ordered CdSe$_{0.5}$Te$_{0.5}$ (No. 31), +4.5% shear strain between [001] and [100] by GLLB-SC -> calculated smallest direct gap 0.955 eV
Cs$_2$CuScCl$_6$ (No. 164), -1.5% biaxial strain in the (11-20) plane by SevenNet-l3i5 (machine-learned potential) -> volume 29 Å³ per atom
Li$_3$SbO$_4$ (No. 139), +0.8% biaxial strain in the (001) plane by PBEsol -> energy relative to the unstrained cell 1.025 meV/atom, mean in-plane stress, positive in tension 2.508 GPa
Ge2As2Te5 (P-3m1), -1% uniaxial strain along [11-20] by HSE06@PBE (remark: doubtful: the step to a band edge, which was taken from another method's bands, may not hold here) -> calculated smallest direct gap 0.582 eV
NaMnBi (No. 129), -1.5% biaxial strain in the (110) plane by PBE -> net magnetic moment 0.0 μB per atom
Na$_6$MnTe$_4$ (No. 186), spins alternating (0001) planes by PBEsol -> volume 30 Å³ per atom [expt.: Na6MnTe4 (P63mc): volume 31.36 Å³/atom (diffraction)]
TiCoCuAl (No. 99) by PET-OMAD-S (machine-learned potential) -> volume 13 Å³ per atom
CuMo9PtRu (P4mm, No. 99) by MACE-MPA-0 (machine-learned potential) -> formation energy 0.1 eV per atom
SbTaAs$_2$I$_2$ (No. 187) by SevenNet-0 (machine-learned potential) (remark: doubtful: it includes the strain energy of another functional's geometry) -> formation energy -0.1 eV per atom
demicheleite-(Br) (BiSBr) (No. 62), -3% biaxial strain in the (100) plane by PBE+D3(BJ) -> longest distance from Bi to its first shell of neighbours 3.016 Å, strain normal to the (100) plane 2.536 %
LiBiO$_3$ (No. 167), -2% biaxial strain in the (0001) plane by PBEsol (remark: doubtful) -> hole mass (harmonic mean over directions) 2.936 m_e
Pb$_3$SnO (No. 221) by PBEsol (remark: doubtful) -> density of states within about 0.2 eV of the Fermi level 0.208 states/eV per atom
Mn$_2$AlB$_2$ MAB phase, -1.2% uniaxial strain along [100] by PBE -> lattice constant a 2.858 Å, lattice constant b 11.14 Å, lattice constant c 2.837 Å, density 5.826 g/cm³, mean distance to the nearest neighbour 2.002 Å, shortest distance from B to its first shell of neighbours 1.739 Å [expt.: Mn2AlB2 (Cmmm): a = 2.923, b = 11.07, c = 2.899 Å (powder X-ray diffraction, on the paper's own axes)]
mikasaite (Fe$_2$S$_3$O$_{12}$), +2% biaxial strain in the (0001) plane by PBEsol -> lattice constant a 8.447 Å, lattice constant c 21.97 Å, density 2.935 g/cm³, mean distance to the nearest neighbour 1.539 Å, shortest distance from O to its first shell of neighbours 1.476 Å, longest distance from O to its first shell of neighbours 1.482 Å [expt.: unstrained Fe2S3O12 (R-3): a = 8.232, c = 22.17 Å (X-ray powder diffraction); unstrained Fe2S3O12 (rhombohedral, R-3): density 3.1 g/cm³ (298 K)]
SrZn$_2$N$_2$ (No. 164) by PBEsol -> volume 13 Å³ per atom
AgAs2 (Pnnm) by LDA (remark: doubtful: it relaxed to a cell whose proportions differ from the given one's by over 8%) -> bulk modulus 67 GPa
WMoS4 (Pmma), at 3 GPa by HSE06 -> calculated smallest direct gap 1.931 eV [expt.: WMoS4 (alloy, P63/mmc) at ambient pressure: smallest direct gap 1.92 eV (80 K, reflectance)]
In$_2$Ga$_5$N$_7$ (No. 119) by SevenNet-0+D3(BJ) (machine-learned potential) (remark: without LO-TO splitting) -> highest zone-center phonon frequency 634 cm⁻¹
NbS$_2$ (No. 205), at 8 GPa by LDA -> density of states within about 0.4 eV of the Fermi level 0.856 states/eV per atom
2H-SnS$_2$ (No. 164), -1% biaxial strain in the (0001) plane by PBE+D3(BJ) -> lowest optical phonon at the zone centre (negative if imaginary) 205.1 cm⁻¹
W$_2$IrPt (No. 25) by PET-MAD-S 1.6 (machine-learned potential) (remark: without LO-TO splitting) -> highest zone-center phonon frequency 178 cm⁻¹
La$_2$YAlO$_6$ (No. 123) by LDA -> mean electron effective mass 0.69 electron masses
RbScRu$_2$O$_6$ (No. 121) by WC -> volume 12 Å³ per atom
AuNi$_2$ (No. 71) by MACE-MPA-0 (machine-learned potential) -> bulk modulus 158 GPa